Formula & Space group & System & experiment & Functional & Remark & Volume [A^3/atom] \\
\hline
MoWO5 & Amm2 & - & - & CHGNet 0.3.0 (machine-learned potential) & - & 14.2 \\
GdPd₃As₂ & No. 12 & - & - & PBE+U & - & 18.3 \\
Mo₂S₂SeTe & No. 156 & +1.2% equibiaxial strain in (0001) & - & LDA & - & 19.6 \\
wurtzite GaSb & - & +1.2% [11-20] uniaxial strain & - & SevenNet-l3i5 (machine-learned potential) & - & 30.0 \\
In₅BN₄P₂ & No. 156 & - & - & PBEsol & - & 16.4 \\
HfTi₇Si₈ & No. 6 & +0.5% [010] uniaxial strain & - & MACE-MPA-0 (machine-learned potential) & - & 15.1 \\
NdAuOS & No. 129 & - & - & PBEsol & - & 16.9 \\
ZrSnS₂Se₂ & No. 156 & +1% [1-100] uniaxial strain & - & PET-MAD-S 1.6+D3(BJ) (machine-learned potential) & - & 24.4 \\
RbLiS & P4/nmm & - & volume = 23.67 Å³/atom (diffraction) & PBEsol & - & 22.8 \\
Si₃C₅ & No. 8 & - & - & GFN1-xTB (tight binding) & doubtful: it relaxed to a cell whose proportions differ from the given one's by over 8% & 10.7 \\
Y₃Ge₆N₁₁ & No. 100 & - & - & PBEsol & - & 13.3 \\
V₂S₅ & No. 65 & - & - & PBE & - & 22.0 \\